When Mo<sub>6</sub>Ni<sub>7</sub> in #166 (uniaxially strained by +3% along [1-100], zero transverse strain) is calculated with EAM (force field), the total energy per atom referenced to zero strain is 10.91 meV atom⁻¹ and the uniaxial tensile stress (negative in compression) is 8.542 GPa.
When SnGe2Si13 in P-42m is calculated with r2SCAN meta-GGA, the Debye temperature derived from elastic moduli is 539.3 K.
When epsilon-Cu<sub>3</sub>Sn in #59 (-1.2% [010] uniaxial strain) is calculated with DFT (PBEsol), the density of states within about 0.2 eV of the Fermi energy is 0.270 states/eV per atom, the total energy per atom referenced to zero strain is 0.525 meV atom⁻¹ and the uniaxial tensile stress (negative in compression) is -1.115 GPa.
We ran rVV10 on Kr in #225 and found that its median energy of optical transitions is 11.99 eV.
When AgAl<sub>3</sub>CoHf<sub>3</sub>Pd in #174 is calculated with r2SCAN meta-GGA, the cell volume per atom is 16.8 Å³ per atom.
We ran HSE06+D3(BJ) on Pt<sub>2</sub>S<sub>10</sub>Ti<sub>2</sub>V in #164 (at the lattice parameters of VSn<sub>2</sub>Pt<sub>2</sub>S<sub>10</sub>) and found that its magnetization M is 0.07 μB per atom.
We ran r2SCAN meta-GGA on AlGaLaZn<sub>2</sub> in #44 ((001)-plane biaxial strain: +1%) and found that its a is 4.286 Å, its b-axis lattice constant is 4.303 Å, its c-axis lattice parameter is 10.73 Å, its calculated density is 6.148 g/cm^3, its mean distance to the closest neighbouring atom is 2.670 Å and its min. Al–1NN distance is 2.559 Å.
When BiCl<sub>6</sub>Ga in #148 is calculated with r2SCAN meta-GGA, the E<sub>f</sub> is -1.14 eV/atom.
When CoFe<sub>6</sub>Ni<sub>7</sub> in #123 is calculated with r2SCAN meta-GGA (remark: doubtful: it includes the strain energy of another functional's geometry), the E<sub>f</sub> is -0.08 eV/atom.
We ran r2SCAN meta-GGA on rock-salt AsIn (1 GPa) and found that its cell volume per atom is 22.7 Å³ per atom. As measured, AsIn (F-43m) at ambient pressure has a volume of 27.79 Å³/atom (diffraction).
We ran optPBE-vdW on MnCo4Ga5 in P4/mmm and found that its magnetization M is 0.23 μB per atom.
When CaFeNiSi2 in I-4m2 is calculated with MACE-MPA-0 (machine-learned potential), the bulk modulus is 103 GPa.
We ran MS1 on GeLiLuNi in #216 and found that its hole effective mass m<sub>h</sub>* harmonically averaged over directions is 0.282 m_e.
We ran DFT (PBEsol) on AuPdV<sub>2</sub> in #123 and found that its E<sub>f</sub> is -0.12 eV/atom.
We ran HSE06 hybrid DFT on M'-LuTaO4 in P2/c (+1.5% biaxial strain in the (010) plane, other dimensions held) and found that its photon energy at which the absorption coefficient reaches 10 μm⁻¹ is 6.131 eV, its reflectance at 589 nm is 12.28 %, its refractive index at a wavelength of 589 nm is 2.079, its absorption index k at 589 nm is 0.000, its refractive index at a wavelength of 193 nm is 3.012 and its absorption index k at 193 nm is 0.437.
When Bi<sub>2</sub>SbTe<sub>3</sub> in #164 (-3% [0001] uniaxial strain) is calculated with r²SCAN+D3(BJ), the a is 4.420 Å, the c-axis lattice parameter is 23.75 Å, the calculated density is 7.624 g/cm^3, the mean distance to the closest neighbouring atom is 3.073 Å, the min. Te–1NN distance is 3.058 Å and the maximum distance from Te to its first-shell neighbors is 3.251 Å.